[DFT (r2SCAN)] ZnIn2Ga4SnN8 (P-4): incompressibility = 168 GPa
[r2SCANh] Ti4Sn11MoO32 (Fmmm) (remark: the magnetic order is undecided): maximum local magnetic moment = 1.06 μB, saturation magnetisation μ_0M_s = 0.04 T
[DFT (r2SCAN)] LaSc18Hf5N24 (I4/mmm): surface energy of the most stable facet and termination = 0.89 J/m2, work function of the most stable termination of the lowest-energy surface = 1.30 eV
[r2SCAN+U] CoVO4 (Cmcm), element: O: O vacancy formation energy E_vac at the surface = 0.38 eV
[DFT (r2SCAN)] Li59RhNb12O60 (P2/m): formation energy per atom = -2.44 eV/atom
[r2SCAN+rVV10] Sc4Te5Se (C2/m): particle elongation (Gibbs–Wulff construction) = 1.15, flatness of the crystal's equilibrium form = 1.05, fractional area of the dominant set of symmetry-equivalent faces on the Wulff polyhedron = 30 %, average surface energy of the equilibrium crystal shape = 0.47 J/m2, nanoparticle formation energy (size 5 nm) = -1.330 eV/atom, sphericity Ψ of the equilibrium particle shape = 0.90
[hybrid DFT (HSE06)] Ba3SiO (Pnma): computed band gap = 0.47 eV; vs experiment: band gap 0.62 eV (orthorhombic inverse perovskite, ceramic, 300 K, diffuse reflectance)
[DFT (r2SCAN)] Mg(NH2)F (Pmm2): formation energy per atom = -1.49 eV/atom
[DFT (r2SCAN)] TaNi6Te2 (Cmmm): shear elastic modulus = 43 GPa, Young modulus = 115 GPa
[HSE06+D3] wurtzite ZnS (P63mc): computed band gap = 3.53 eV; vs experiment: band gap 3.91 eV (2H, 2 K, gap at Gamma)
[revTPSS] Co3Si (Fm-3m): total magnetic moment per atom = 0.91 μB per atom
[hybrid DFT (HSE06)] TiO2 (Pmmn): computed band gap = 4.77 eV; vs experiment: TiO2 (anatase, I41/amd): band gap 3.21 eV
[r2SCAN+U] Ruddlesden–Popper Sr3Fe2O5F2: computed E_g (direct) = 2.65 eV
[DFT (r2SCAN)] TiPtB (P-3m1): D_calc = 11.57 g/cm³, formation energy ΔE_cp relative to the most competing phases = 183 meV/atom, E_coh = 6.39 eV/atom, D(E_F) = 0.37 per eV per atom
[HSE06+D3] Hg4CdS5 (R3m): computed E_g (direct) = 0.67 eV, computed band gap in the presence of spin-orbit coupling = 0.64 eV, D_calc = 7.19 g/cm³, formation energy ΔE_cp relative to the most competing phases = 8 meV/atom
[DFT (r2SCAN)] TaNiRh (I4mm): formation energy per atom = -0.43 eV/atom